Calculated properties

r²SCAN gives Nb₄Ta₃B₂C₆ [P3̄m1, trigonal] an enthalpy of formation of -0.68 eV atom⁻¹. r2SCAN+U predicts that Fe₂MnCs₃O₆ [I4̄2d, tetragonal] has an enthalpy of formation of -1.77 eV atom⁻¹. r²SCAN gives OsLaKO₆ [P312, trigonal] an enthalpy of formation of -1.90 eV atom⁻¹. PBE predicts that MoNa₄O₅ [C2/c, monoclinic] has an enthalpy of formation of -1.88 eV atom⁻¹. r2SCAN+U predicts that AlCoCsF₆ [C2/m, monoclinic] has an enthalpy of formation of -3.27 eV atom⁻¹. r²SCAN predicts that Pt2HfIn [P63/mmc] has an enthalpy of formation of -0.84 eV atom⁻¹. r²SCAN gives TcNpB₄ [Cmmm, orthorhombic] an enthalpy of formation of -0.62 eV atom⁻¹. PBE predicts that GaOs₅Hf₄ [R3̄m, rhombohedral] has an enthalpy of formation of -0.51 eV atom⁻¹. r2SCAN+D4 gives seleninyl bromide (SeOBr₂) [P1̄, triclinic] an enthalpy of formation of -0.34 eV atom⁻¹. When SeOBr2 (phase not stated) is measured, the formation enthalpy is -140 kJ/mol (298.15 K). r²SCAN predicts that Al₆Ca₂Na [I4₁/amd, tetragonal] has an enthalpy of formation of -0.24 eV atom⁻¹. r²SCAN gives MnAgCs₂F₆ [P4₂/mnm, tetragonal] an enthalpy of formation of -2.67 eV atom⁻¹. PBE predicts that VOs [Pm-3m] has an enthalpy of formation of -0.23 eV atom⁻¹. r²SCAN gives Be2(PO4)F [P21] an enthalpy of formation of -2.85 eV atom⁻¹. PBEsol gives osmium dioxide (OsO₂) [C2/m, monoclinic] an enthalpy of formation of -0.98 eV atom⁻¹. Measurements on OsO2 (P42/mnm) find a formation enthalpy of -295.8 kJ/mol (298.15 K, solid-electrolyte emf with DSC heat capacity). r2SCAN+rVV10 gives MoO₃H [Ama2, orthorhombic] an enthalpy of formation of -1.71 eV atom⁻¹. r²SCAN gives AlNiPt₂ [Fm3̄m, cubic] an enthalpy of formation of -0.63 eV atom⁻¹. r2SCAN+U gives TcVF₆ [Fm3̄m, cubic] an enthalpy of formation of -2.71 eV atom⁻¹. r2SCAN+U predicts that Ba3La2Ti3O12 [R3] (no spin) has an enthalpy of formation of -3.47 eV atom⁻¹. r²SCAN gives CuDy₂RbSe₄ [Cmcm, orthorhombic] an enthalpy of formation of -1.76 eV atom⁻¹. r2SCAN+rVV10 predicts that Ac₄Te₅S [P2₁/m, monoclinic] has an enthalpy of formation of -1.98 eV atom⁻¹. r2SCAN+rVV10 gives calcium bromide iodide (CaIBr) [F4̄3m, cubic] an enthalpy of formation of -2.06 eV atom⁻¹. PBE predicts that Eu₂O₅ [P3̄m1, trigonal] has an enthalpy of formation of -1.66 eV atom⁻¹. r2SCAN+rVV10 gives Pt₂HgI₆ [P1, triclinic] an enthalpy of formation of -0.18 eV atom⁻¹. r²SCAN gives BaCr2Se2 [I4/mmm] an enthalpy of formation of -1.06 eV atom⁻¹. PBE gives FeCr₂C [Pnma, orthorhombic] an enthalpy of formation of -0.06 eV atom⁻¹. PBE gives Rh₃Mg₃Gd [R3c, rhombohedral] an enthalpy of formation of -0.34 eV atom⁻¹. PBE gives Ag₃Sb [Pmm2, orthorhombic] an enthalpy of formation of 0.08 eV atom⁻¹. Measurements on it find a formation enthalpy of -0.5199 kJ/mol (powder, EMF). PBE predicts that CsK3Se [P63/mmc] has an enthalpy of formation of -0.54 eV atom⁻¹. HSEsol predicts that AgSrSF [P4/nmm, tetragonal] has an enthalpy of formation of -2.21 eV atom⁻¹. r2SCAN+rVV10 gives Cd₃Tl₂Te₄ [I4̄2d, tetragonal] an enthalpy of formation of -0.33 eV atom⁻¹. r2SCAN+U+rVV10 gives MnCs₂I₆ [Fm3̄m, cubic] an enthalpy of formation of -1.05 eV atom⁻¹. r²SCAN gives Ir₃VTa₂ [P6₃/mmc, hexagonal] an enthalpy of formation of -0.56 eV atom⁻¹.